Simulation summary

When Ag_Pb (site 1 of 3) in PbGe (space group P3m1) (1 in 12) is calculated with PBEsol, the substitution energy is 0.50 eV.

When a neutral Zn vacancy in MgZnO2 (space group R-3m) (32-atom cell, from the pure elements) is calculated with r2SCAN+D4, the E_form is 5.53 eV.

When In2AlGaO6 (space group R3) is calculated with MACE-MPA-0+D3(BJ) (machine-learned potential), the B_0 is 188 GPa.

We ran WC on the (100) surface of MgCd2S3 (space group Pmn2_1) (4.1 Å film) and found that its computed E_g is 2.79 eV.

When V_Zr⁰ (4-fold site) in HfZr3O8 (space group P-42m) (24-atom cell, from the pure elements) is calculated with PBE (remark: doubtful: it includes the strain energy of another functional's geometry), the E_form is 15.77 eV.

When V_In⁰ (site 2 of 2) in In3GaAl2Sb6 (space group P-4m2) (24-atom cell, from the pure elements) is calculated with SevenNet-l3i5 (machine-learned potential), the E_form is 1.39 eV.

When the (11-20) surface of InAlSb2 (space group R3m) (4.5 Å film) is calculated with PBE (remark: doubtful: it includes the strain energy of another functional's geometry), the γ_surf is 0.38 J m-2.

When V_Si⁰ (site 2 of 2) in GeSi2N4 (space group Cc) (28-atom cell) is calculated with LAK, the net spin magnetisation per cell is 4 μ_B and the largest on-site spin moment is 0.554 μ_B.

We ran PBEsol on Ge_Sn⁰ (next to 4 Ge) in Sn2Ge5Si (space group R3m) (32-atom cell, from the pure elements) (remark: doubtful: it includes the strain energy of another functional's geometry) and found that its E_form is -0.13 eV.

When a (100) film of Y2AlSnGe2 (about 10 Å thick (on the ordered crystal's own axes), with La for the outermost Y) is calculated with PBE, the electron work function is 2.49 eV.

When PdNiSi (space group P-62m) is calculated with PET-OMat-S (machine-learned potential), the formation enthalpy is -0.62 eV atom⁻¹.

When V_Sc⁰ (site 1 of 3) in B-type Sc2O3 (30-atom cell) is calculated with PBE (remark: doubtful), the net spin magnetisation per cell is 3 μ_B.

When InAs (space group Pa-3) is calculated with r2SCAN, the volume per atom is 26.1 Å³/atom. In the lab, InAs (F-43m) shows a volume of 27.79 Å³/atom (diffraction).

When WMo2Si6 (space group C222) is calculated with SevenNet-0 (machine-learned potential), the G_H is 38.68 GPa, the aggregate Young's modulus Y (VRH) is 109.0 GPa, the VRH Poisson's ratio is 0.408, the longitudinal acoustic velocity (polycrystalline average) is 5.816 km s⁻¹, the isotropic aggregate V_S is 2.288 km s⁻¹ and the elastic Debye temperature θ_D is 323.5 K.

When the (110) surface of Ti2HfCN2 (space group I4/mmm) (6.6 Å film) is calculated with PBEsol, the DOS near E_F (about ±0.2 eV) is 0.288 states/eV per atom.

We ran PBEsol on LiNa3O2 (space group Ibam) (remark: doubtful: it includes the strain energy of another functional's geometry) and found that its formation enthalpy is -1.16 eV atom⁻¹.

We ran r2SCAN+rVV10 on V_O⁰ (site 3 of 4) in SnGeHf2O8 (space group Cmm2) (24-atom cell) and found that its computed widest band gap in the vicinity of the Fermi level is 1.656 eV and its computed E_gap (HOMO-LUMO) is 1.656 eV.

We ran PBE on S_W⁰ in WVS3Se (space group P3m1) (24-atom cell) and found that its DOS near E_F (about ±0.4 eV) is 0.447 states/eV per atom, its near-E_F spin polarization is -9.71 %, its net spin magnetisation per cell is 3.134 μ_B and its largest on-site spin moment is 0.917 μ_B.

We ran r2SCAN on the (110) surface of MoGeSi (space group I4mm) (11.6 Å film) (remark: doubtful: it includes the strain energy of another functional's geometry) and found that its γ_surf is 2.05 J m-2.

We ran SCAN on Cd_Al (site 4 of 4) in Al4As3Sb (space group Cm) (under +1.2% of biaxial strain in the (10-10) plane (on the ordered crystal's own axes), 1 in 16) and found that its computed widest band gap in the vicinity of the Fermi level is 0.861 eV and its computed E_gap (HOMO-LUMO) is 0.000 eV.

We ran LDA on Cd3F2Br4 (space group I4/mmm) and found that its effective mass of electrons is 0.24 mₑ.

When Cl substituting for S (site 3 of 3) in TiS3 (space group P21/m) (under +0.75% of biaxial strain in the (001) plane, 4.17% Cl) is calculated with LDA (remark: doubtful), the net spin magnetisation per cell is 0.138 μ_B and the largest on-site spin moment is 0.060 μ_B.

When the (101) surface of MoCo (space group P4/mmm) (17.0 Å film) is calculated with r2SCAN, the computed E_g is 0.00 eV.

We ran MACE-MPA-0 (machine-learned potential) on GeHf2O6 (space group C2) and found that its formation enthalpy is -2.95 eV atom⁻¹.